| Compound | Space group | Case | Theory | Remark | Result | measured |
|---|---|---|---|---|---|---|
| 4H-SiC (10$\bar{1}$0) | - | 8.0-Å-thick slab passivated with hydrogen | PBE | - | surface energy referenced to the bulk and molecular H$_{2}$ -0.078 J/m2 | - |
| CrMnTe$_{2}$ | P$\bar{3}$m1, No. 164 | - | PBE | - | DOS within ~0.2 eV of E$_{F}$ 0.600 states/eV per atom; average electron speed at the Fermi level 3.521 10⁵ m/s; near-E$_{F}$ spin polarization 9.03 %; maximum atom-resolved spin moment 3.891 μB | - |
| sapphire (Al$_{2}$O$_{3}$) | - | (10$\bar{1}$1) face, 4.0 Å thin film | PBE | - | valence band maximum below the vacuum level 7.1 eV | - |
| Ge$_{3}$Si$_{5}$C$_{5}$Sn$_{3}$ | Pm, No. 6 | - | MACE-MPA-0 (machine-learned potential) | - | bulk modulus K 105 GPa | - |
| Ge2SSe | P21/m | sheet, 1 layer | HSE06@PBE | - | calculated band gap E$_{g}$ 1.8 eV | bulk Ge2SSe (alloy, Pnma): band gap 1.28 eV (optical absorption) |
| Ge$_{2}$Al$_{2}$S$_{5}$ | P$\bar{3}$m1, No. 164 | - | r2SCAN | doubtful: it includes the strain energy of another functional's geometry | ΔH$_{f}$ -0.7 eV atom⁻¹ | - |
| CaZnCu$_{4}$ | Cmmm, No. 65 | - | PBEsol | - | ΔH$_{f}$ -0.1 eV atom⁻¹ | - |
| ordered Hf$_{0.75}$Zr$_{0.25}$C | Cmmm, No. 65 | neutral missing carbon atom (next to 4 Hf and 2 Zr), periodic cell with 32 atoms | vdW-DF-C09 | - | DOS within ~0.4 eV of E$_{F}$ 0.178 states/eV per atom | - |
| orthorhombic CsPbBr3 | Pnma | (010) surface, 4.5 Å film | PBEsol | - | average nearest-neighbor distance ⟨d$_{NN}$⟩ 2.915 Å; film thickness (nucleus to nucleus) 5.160 Å; min. internuclear distance 2.728 Å | - |
| NaAgO | F$\bar{4}$3m, No. 216 | - | PBE | - | ΔH$_{f}$ -0.5 eV atom⁻¹ | - |
| B$_{12}$GeC$_{2}$ | Cm, No. 8 | zinc at the boron position (site 2 of 8), 1/24 substitution | PBE | - | calculated maximum gap around the Fermi energy 1.179 eV; calculated gap between the highest occupied and lowest unoccupied levels 0.000 eV | - |
| ScAl5N6 | C2/m | (010) surface, 8.8 Å film | rev-vdW-DF2 | doubtful: it includes the strain energy of another functional's geometry | surface formation energy 3.6 J/m2 | - |
| Al$_{3}$As$_{2}$Sb | P3m1, No. 156 | germanium at the antimony position, 1/4 substitution | r2SCANh | - | calculated gap between the highest occupied and lowest unoccupied levels 0.000 eV | - |
| B3 AlP | - | neutral missing aluminum atom, 54-atom host supercell, Al-rich regime | SevenNet-0 (machine-learned potential) | - | formation energy 3.1 eV | - |
| Al | Fm-3m | (001) surface, 10.0 Å film | LDA | - | DOS within ~0.2 eV of E$_{F}$ 0.470 states/eV per atom | - |
| LiAg$_{2}$ (0001) | P$\bar{3}$m1, No. 164 | 20.6 Å thin film | PET-OMat-S (machine-learned potential) | - | surface formation energy 0.5 J/m2 | - |
| TaCu | R-3m | (10-10) surface, 4.8 Å film | PBE | - | DOS within ~0.2 eV of E$_{F}$ 0.880 states/eV per atom | - |
| IrRhAl$_{2}$ (110) | P4/mmm, No. 123 | 6.3 Å thin film | LDA | - | DOS within ~0.2 eV of E$_{F}$ 0.470 states/eV per atom | - |
| Rb$_{2}$Sc$_{2}$Bi$_{2}$S | I4/mmm, No. 139 | antimony at the bismuth position, 1/10 substitution | PBE | - | lattice parameter along the a axis 4.996 Å; lattice parameter c 18.97 Å; average distance from the dopant site to its 4 nearest neighbors 3.111 Å; change in cell volume per atom -0.355 % | - |
| Al5PAs3Sb | Imm2 | (010) surface, 8.2 Å film | HSE06 | - | E$_{vac}$ − E$_{CBM}$ 4.0 eV | - |
| ordered Ba$_{1.5}$Sr$_{0.5}$AlNbO$_{6}$ | I4mm, No. 107 | - | PBEsol | - | Hill shear modulus 109.2 GPa; Young's modulus E in the Hill approximation 269.8 GPa; highest zone-center phonon frequency of the computed cell 876.2 cm^-1; mixing energy relative to Sr$_{2}$AlNbO$_{6}$ and Ba$_{2}$AlNbO$_{6}$ in the P4/mmm structure 1.826 meV per atom; Voigt-Reuss-Hill Poisson ratio ν$_{VRH}$ 0.236; longitudinal acoustic velocity (polycrystalline average) 7.143 km s⁻¹ | - |
| PbSbAsO$_{6}$ | P$\bar{3}$1c, No. 163 | - | PBEsol | - | ρ 6.739 g/cc; average nearest-neighbor distance ⟨d$_{NN}$⟩ 1.957 Å; lattice parameter along the a axis 5.130 Å; lattice parameter c 10.81 Å; mean As–neighbor distance (6 nearest neighbors) 1.868 Å; mean Sb–neighbor distance (6 nearest neighbors) 1.995 Å | - |
| AlCu (10$\bar{1}$0) | R$\bar{3}$m, No. 166 | 5.6 Å thin film | PBE | doubtful: it includes the strain energy of another functional's geometry | surface formation energy 1.1 J/m2 | - |
| MnP-type PdSi (001) | Pnma, No. 62 | 12.2 Å thin film | PBEsol | - | work function 4.6 eV | - |
| CoCrSi$_{2}$ | P2$_{1}$, No. 4 | - | PBE | - | ΔH$_{f}$ -0.4 eV atom⁻¹ | - |
| Hf$_{2}$CuAl$_{3}$ | Cm, No. 8 | neutral missing hafnium atom (site 2 of 2), supercell size: 36 atoms, reference: pure elements | PET-OMat-S (machine-learned potential) | - | formation energy 2.5 eV | - |
| Sr2LaRuO6 | R-3 | substitutional Hf on the La site, 1 in 4 | PBEsol | not the ground state; doubtful | net spin magnetic moment per cell 11 μB | - |
| Fe$_{4}$Ni | - | thin (001)-oriented layer, roughly 7 Å in thickness, outermost Fe sites occupied by W | PBEsol | - | work function 5.0 eV | - |
| half-Heusler AuMnSn | - | zinc at the manganese position, 12.5% Zn doping | PBEsol | - | DOS within ~0.4 eV of E$_{F}$ 0.324 states/eV per atom; near-E$_{F}$ spin polarization 20.91 %; net spin magnetic moment per cell 28.14 μB; maximum atom-resolved spin moment 3.909 μB | - |
| PdAu | R$\bar{3}$m, No. 166 | neutral hydrogen interstitial, periodic cell with 32 atoms | TPSS | - | DOS within ~0.4 eV of E$_{F}$ 0.585 states/eV per atom | - |
| TiCrC$_{2}$ (11$\bar{2}$0) | R$\bar{3}$m, No. 166 | 4.4 Å thin film | RPBE | doubtful | work function 3.9 eV | - |
| TiSi | - | thin (100)-oriented layer, roughly 13 Å in thickness, outermost Si sites occupied by C | PBEsol | - | average nearest-neighbor distance ⟨d$_{NN}$⟩ 2.288 Å; vertical distance between the top and bottom atoms 11.01 Å; nearest-neighbor distance between a substituted site and the rest of the film 2.051 Å | - |